With GGA-PBEsol, we obtain for cubic rhenium(VI) oxide (at 20 GPa) a volume of 12.3 Å³ per atom. Experiment gives ReO3 (Pm-3m) at ambient pressure a volume of 13.02 Å³/atom (diffraction).
With r²SCAN, we obtain for δ-titanium dihydride in Fm-3m, no. 225 (+1% biaxial strain in the (001) plane) a volume of 7.1 Å³ per atom. Measurements on unstrained TiH2 (Fm-3m) find a volume of 7.42 Å³/atom (diffraction).
Calculations on B1 scandium monoselenide with r²SCAN yield a volume of 20.3 Å³ per atom. When ScSe (Fm-3m) is measured, the volume is 20.09 Å³/atom (diffraction).
With r²SCAN, we obtain for MgZn3 in P63/mmc, no. 194 a volume of 15.5 Å³ per atom.
Calculations on Ti2Ag in I4/mmm, no. 139 (+1.5% biaxial strain in the (001) plane) with EAM (force field) yield a volume of 18.0 Å³ per atom.
Calculations on Ti (titanium) in P6/mmm, no. 191 with SevenNet-l3i5 (machine-learned potential) yield a volume of 17.0 Å³ per atom. In the lab, Ti (P63/mmc) shows a volume of 17.66 Å³/atom (diffraction).
Calculations on zincblende SnGe (+0.8% biaxial strain in the (001) plane) with r²SCAN yield a volume of 29.0 Å³ per atom.
With GGA-PBE, we obtain for scheelite SrWO4 in I41/a a volume of 15.3 Å³ per atom.
Calculations on K3Sb (tripotassium antimonide) in P63/mmc, no. 194 with DFT-LDA yield a volume of 38.8 Å³ per atom. When K3Sb (P63/mmc) is measured, the volume is 42.02 Å³/atom (diffraction).
Calculations on Al2PSb in P-4m2, no. 115 (+1.5% uniaxial strain along [001]) with LAK yield a volume of 25.5 Å³ per atom.
Calculations on B2AsN in P-4m2 with GGA-PBEsol yield a volume of 9.4 Å³ per atom.
Calculations on GaScN2 in R3m, no. 160 with CHGNet 0.3.0 (machine-learned potential) yield a volume of 13.2 Å³ per atom.
With vdW-DF, we obtain for L12 Pt3Pb a volume of 18.9 Å³ per atom. Experimentally, it has a volume of 16.71 Å³/atom (diffraction).
With GGA-PBEsol, we obtain for hexagonal close-packed technetium a volume of 14.0 Å³ per atom. Measurements on it find a volume of 14.30 Å³/atom (diffraction).
With GGA-PBEsol, we obtain for L10 AuCu (+1.5% biaxial strain in the (001) plane) a volume of 14.3 Å³ per atom. Measurements on unstrained AuCu (P4/mmm) find a volume of 14.39 Å³/atom (diffraction).
Calculations on cubic K3Bi in Fm-3m with SevenNet-0 (machine-learned potential) yield a volume of 41.8 Å³ per atom. Experiment gives K3Bi (P63/mmc) a volume of 45.17 Å³/atom (diffraction).
With GGA-PBE, we obtain for ScAlN2 in P4/mmm (-1% uniaxial strain along [110]) a volume of 10.2 Å³ per atom.
With GGA-PBEsol, we obtain for In2AlN3 in I-4m2, no. 119 (+1.2% uniaxial strain along [001]) a volume of 13.7 Å³ per atom.
Calculations on AlN (aluminium nitride) (-0.75% biaxial strain in the (0001) plane) with PET-MAD-S 1.6+D3(BJ) (machine-learned potential) yield a volume of 10.2 Å³ per atom. In the lab, unstrained AlN (P63mc) shows a volume of 10.43 Å³/atom (diffraction).
Calculations on TiRuCN in P3m1, no. 156 with MACE-MPA-0 (machine-learned potential) yield a volume of 10.3 Å³ per atom.
Calculations on MgCu2-type BaPt2 with GGA-PBEsol yield a volume of 20.5 Å³ per atom.
With r²SCAN, we obtain for wurtzite SiGe (+1.2% biaxial strain in the (0001) plane) a volume of 21.7 Å³ per atom.
Calculations on In2GaN3 in P-3m1 with GGA-PBEsol yield a volume of 11.5 Å³ per atom.
Calculations on BeWO4 (beryllium tungstate) in F-43m, no. 216 with DFT-LDA yield a volume of 19.3 Å³ per atom.
Calculations on zincblende boron nitride with BLYP yield a volume of 6.1 Å³ per atom. Measurements on BN (F-43m) find a volume of 5.91 Å³/atom (diffraction).
Calculations on cubic strontium difluoride (at 15 GPa) with PET-OMAD-S (machine-learned potential) yield a volume of 13.7 Å³ per atom. As measured, SrF2 (Fm-3m) at ambient pressure has a volume of 15.54 Å³/atom (diffraction).
With GGA-PBEsol, we obtain for BeZn2S2Se in P3m1, no. 156 (-1.5% biaxial strain in the (0001) plane) a volume of 18.2 Å³ per atom.
With MACE-MPA-0 (machine-learned potential), we obtain for A15 V3Sn in Pm-3n a volume of 15.3 Å³ per atom. In the lab, V3Sn (Pm-3n) shows a volume of 14.99 Å³/atom (diffraction).
Calculations on matlockite-type PbFBr with GGA-PBEsol yield a volume of 21.6 Å³ per atom. As measured, PbFBr (P4/nmm) has a volume of 22.10 Å³/atom (diffraction).
With GGA-PBEsol, we obtain for ZrSiC2 in R3m, no. 160 a volume of 13.1 Å³ per atom.
With GGA-PBE, we obtain for fcc metallic lead a volume of 31.8 Å³ per atom. In experiments on it, the volume is 30.32 Å³/atom (diffraction).
With PET-OMAD-S (machine-learned potential), we obtain for ZrTi2N3 in I4/mmm, no. 139 a volume of 10.3 Å³ per atom.